Computed values

1. α-magnesium hydride (P42/mnm, no. 136): OFR2 E_f -0.24 eV per atom [measured: formation enthalpy = -74 kJ/mol (298 K)]
2. beta-AuTi3 (Pm-3n, no. 223): revTPSS E_f -0.36 eV per atom
3. AgRb2S4V (Fddd, no. 70): PBE+D3 E_f -0.96 eV per atom
4. La2S5Zr (Pnma, no. 62): DFT-LDA E_f -2.12 eV per atom
5. B5BaKO9 (P21/c, no. 14): optB86b-vdW E_f -2.68 eV per atom
6. CoGa2O4 (Imma): HSE E_f -1.85 eV per atom
7. Au2Lu (I4/mmm, no. 139): r²SCAN+rVV10 E_f -0.92 eV per atom
8. CuAs2O4 (P42/mbc): GGA-PBEsol E_f -1.02 eV per atom
9. Ba3Dy2P4S16 (Pbcn, no. 60): revPBE+D3 E_f -1.27 eV per atom
10. fluorapatite (calcium fluoride phosphate): r²SCAN E_f -3.26 eV per atom [measured: formation enthalpy = -3287.4 kcal/mol for Ca10F2(PO4)6, or -3.3942 eV/atom (fluorapatite)]
11. AlO8Te2V (P21/c, no. 14): SCAN E_f -2.01 eV per atom
12. lithium perchlorate (Pnma, no. 62): RPBE E_f -0.41 eV per atom [measured: formation enthalpy = -380.74 kJ/mol (298.15 K)]
13. BLiO3Sr (P21/c, no. 14): rev-vdW-DF2 E_f -2.80 eV per atom
14. palladosilicide (palladium silicide): DFT-LDA E_f -0.77 eV per atom [measured: formation enthalpy = -240 kJ/mol (298 K)]
15. As2EuIn2 (P63/mmc, no. 194): r²SCANh E_f -0.83 eV per atom
16. kotoite-type nickel orthoborate: GGA-PBE E_f -1.41 eV per atom
17. nickel sulfate (Cmcm, no. 63): HSEsol E_f -1.57 eV per atom [measured: formation enthalpy = -1.539 eV/atom (298 K, dissociation pressure)]
18. A15 triniobium aluminide: r²SCAN+rVV10 E_f -0.22 eV per atom [measured: formation enthalpy = -77 kJ/mol, or -0.2 eV/atom (powder, 298 K, Knudsen effusion vapour pressure)]
19. AlB2-type niobium diboride: PET-OMat (a learned potential that was trained on PBE), at its own relaxed structure and not DFT's E_f -0.69 eV per atom [measured: formation enthalpy = -251 kJ/mol]
20. NbPt3 (P21/m): DFT-LDA E_f -0.70 eV per atom
21. GdNi (Cmcm, no. 63): AM05 E_f -0.37 eV per atom [measured: formation enthalpy = -60.6 kJ/mol, or -0.314 eV/atom (powder, direct synthesis calorimetry)]
22. russellite bismuth tungstate: vdW-DF3-opt2 E_f -1.88 eV per atom [measured: formation enthalpy = -1441 kJ/mol (oxide-melt solution calorimetry)]
23. stephanite (Ag5S4Sb): r²SCAN+rVV10, corrected for spin-orbit coupling E_f -0.17 eV per atom
24. orthorhombic silicon diselenide: B3LYP (remark: it relaxed far from the starting structure) E_f -0.53 eV per atom [measured: formation enthalpy = -180 kJ/mol (298 K, thermochemical tables)]
25. cesium triborate (P212121, no. 19): r²SCAN E_f -2.58 eV per atom
26. diniobium carbide (Pnma, no. 62): r²SCAN-L E_f -0.55 eV per atom [measured: Nb2C (phase not stated): formation enthalpy = -194.97 kJ/mol (298 K)]
27. AlB2-type erbium disilicide: optB88-vdW E_f -0.43 eV per atom
28. CePt (Cmcm, no. 63): PBE+D3 E_f -0.96 eV per atom [measured: formation enthalpy = -207.6 kJ/mol (298 K, high temperature calorimetry)]
29. CsCl-type FeTi: r²SCAN-L E_f -0.37 eV per atom [measured: formation enthalpy = -45 kJ/mol (298 K, solution calorimetry in liquid Al)]
30. Rh2Si (Pnma, no. 62): revTPSS E_f -0.80 eV per atom
31. B2 OsTi: GGA-PBE E_f -0.70 eV per atom
32. YNiGe3 (Cmmm): PBE+D3 E_f -0.65 eV per atom